First-principles data

Compound & Space group & System & Theory & Remark & Result & experimental value \\
\hline
GaI4In3Te4 & P1, No. 1 & - & rVV10 & - & mean atomic volume 38.5 Å3/atom & - \\
CdIn2LaZn & I4mm, No. 107 & - & AM05 & - & mean atomic volume 23.6 Å3/atom & - \\
Cu3LiTe4Ti & P-43m, No. 215 & - & WC & without LO-TO splitting & highest phonon wavenumber at q = 0 (without LO–TO splitting) 343 cm-1 & - \\
NbWMo4 & Cmm2 & - & DFT-PBEsol & - & lowest q = 0 optical phonon frequency ν_opt (minus sign if imaginary) 68.65 cm-1 & - \\
Ga2S5Te & P1, No. 1 & - & evGW@r2SCAN & - & computed bandgap energy 3.36 eV & - \\
PdPtSi & F-43m, No. 216 & - & MACE-MPA-0 (machine-learned potential) & - & E_f -0.70 eV atom⁻¹ & - \\
CsHSn & Ama2, No. 40 & +2.25% [010]/[100] shear strain & DFT-r2SCAN & without LO-TO splitting & highest phonon wavenumber at q = 0 (without LO–TO splitting) 1568 cm-1 & - \\
MgO7Sn2Zn4 & R3m, No. 160 & - & DFT-HSE06 & - & computed bandgap energy 0.00 eV & - \\
CoN2Si & P63/mmc, No. 194 & - & PBEsol+DMFT & - & maximum long-time d-shell magnetic moment in the paramagnetic phase 0.207 Bohr magnetons; max. instantaneous d moment 1.407 Bohr magnetons; quasiparticle mass renormalisation 1.258 & - \\
BaP2O6 & P-31m & on the lattice of RaP2O6 & DFT-r2SCAN & - & lowest q = 0 optical phonon frequency ν_opt (minus sign if imaginary) 88.98 cm-1; average ε∞ 3.069; directionally averaged long-wavelength refractive index 1.752; Δn (ne − no) 0.015 & unstrained BaP2O6 (amorphous): refractive index 1.585 (at 589.3 nm, melt-quenched metaphosphate glass, nominal composition) \\
MgScAu2 & Fm-3m & - & DFT (LDA) & - & average DOS within approximately ±0.2 eV of the Fermi level 0.491 states/eV per atom; mean Fermi speed 7.395 10⁵ m/s & - \\
Cu3Au-type Pt3V & - & - & DFT-r2SCAN & - & lowest q = 0 optical phonon frequency ν_opt (minus sign if imaginary) 115.0 cm-1 & - \\
α2-GaTi3 & - & - & DFT-r2SCAN & - & mean atomic volume 16.2 Å3/atom & volume 16.54 Å³/atom (diffraction) \\
BiK2O6Ta & Fm-3m, No. 225 & - & DFT-r2SCAN & - & cell parameter a 8.157 angstrom; crystal density 6.904 g/cc; average nearest-neighbour interatomic distance 2.175 angstrom & - \\
Pd2V & Immm, No. 71 & -0.8% uniaxial strain parallel to [001] & mBEEF & - & average DOS within approximately ±0.2 eV of the Fermi level 0.801 states/eV per atom; mean Fermi speed 4.109 10⁵ m/s; strain energy per atom 0.990 meV per atom; uniaxial normal stress (compression negative) -1.497 GPa & - \\
MgN2Si & P3m1, No. 156 & - & DFT-r2SCAN & - & Voigt–Reuss–Hill shear modulus 91.99 GPa; isotropic Young's modulus in the Voigt–Reuss–Hill (VRH) scheme 232.9 GPa; elastic tensor component C11 320.6 GPa; elastic tensor component C12 113.6 GPa; elastic tensor component C13 70.77 GPa & MgN2Si (Pna21): shear modulus 113 GPa (powder), Young's modulus 281 GPa (ceramic) \\